r2SCAN predicts that Mg3TeO6 (space group R-3) has a calculated electronic band gap of 4.04 eV.

HSE06 gives Sc2Mg2O5 (space group Cmcm) a calculated min. direct gap of 5.48 eV.

r2SCAN predicts that Fe8Sm9Ge12O48 (space group C2) has a cell volume per atom of 12.5 Å³ per atom.

r2SCAN gives a (100)-oriented surface of Al3BC (space group Pnma) (remark: may be polar) a surface energy σ of 1.89 J/m^2.

r2SCAN gives YI (space group P-6m2) a shear modulus of elasticity of 34 GPa and a tensile modulus of 83 GPa.

PBEsol gives TaGe2 (space group P6_222) a cell volume per atom of 15.8 Å³ per atom. As measured, it has a volume of 15.79 Å³/atom (diffraction).

HSE06 gives HfSn2O4 (space group P42/mbc) a calculated min. direct gap of 2.68 eV.

derived from HSE06, and from the study of self-trapping (r2SCAN, with the carrier's self-interaction removed), with any spin-orbit correction gives MgNa2SiO4 (space group Pc) a calculated separation of the self-trapped hole level from the CBM (any SOC correction included in the gap) of 3.45 eV.

HSE06 gives CaAs2O6 (space group P-31m) a calculated min. direct gap of 6.16 eV and a ρ_calc of 4.60 g/cm³.

r2SCAN predicts that ZrNa2O3 (space group Fddd) has a shear modulus of elasticity of 63 GPa and a tensile modulus of 157 GPa.

MS2 predicts that SrO2 (space group I4/mmm) has a cell volume per atom of 14.0 Å³ per atom. Measurements on SrO2 (I4/mmm) find a volume of 13.76 Å³/atom (diffraction).

r2SCAN gives Zn(OH)2 (space group P212121) a cell volume per atom of 10.4 Å³ per atom. Measurements on Zn(OH)2 (P212121) find a volume of 10.72 Å³/atom (298 K, diffraction).

r2SCAN gives Pt19OsNi16Co4 (space group I-4) a formation enthalpy of -0.11 eV per atom.

r2SCAN predicts that ReMnO5 (space group P2_1/c) has a K0 of 92 GPa.

r2SCAN gives TcNb10Bi4TeO36 (space group P1) a tensile modulus of 162 GPa.

r2SCAN predicts that a (110)-oriented surface of TiHfCN (space group P4/nmm) (slab: large) has a r²SCAN ΔE_ads(H) of -0.04 eV.

r2SCAN gives Al8Ni14CsP2 (space group P4/mmm) a Wulff-averaged surface energy of 0.75 J/m^2, an area fraction of the dominant facet family in the Wulff shape of 67 %, a Wulff shape flatness of 4.25, an elongation of the Wulff shape of 1, a Wulff shape sphericity Ψ of 0.66 and a formation energy at a particle size of 5 nm of -0.451 eV per atom.

r2SCAN predicts that the (111) surface of SmCo2RuB2 (space group Cmmm) has a surface energy σ of 2.10 J/m^2.

r2SCAN predicts that a neutral N vacancy in MnTh2N3 (space group Immm) (N-rich) has a formation enthalpy of 3.17 eV.

HSE06 gives Pb3O4 (space group P4_2/mbc) a formation enthalpy of -0.96 eV per atom. In experiments on Pb3O4 (P42/mbc), the formation enthalpy is -718.6 kJ/mol, or -1.064 eV/atom (298 K, Kubaschewski thermochemical tables).

r2SCAN predicts that a (102)-oriented surface of TaHfLuN4 (space group P2_1/c) has a surface energy σ of 1.60 J/m^2.

r2SCAN predicts that CuPd2Lu5 (space group I4/mcm) has a cell volume per atom of 22.9 Å³ per atom.

HSE06 predicts that Ti3Ba6Te2O18 (space group Immm) has a calculated min. direct gap of 3.43 eV.

HSE06 predicts that SnHgLi2Te4 (space group I-42m) has a calculated min. direct gap of 1.27 eV.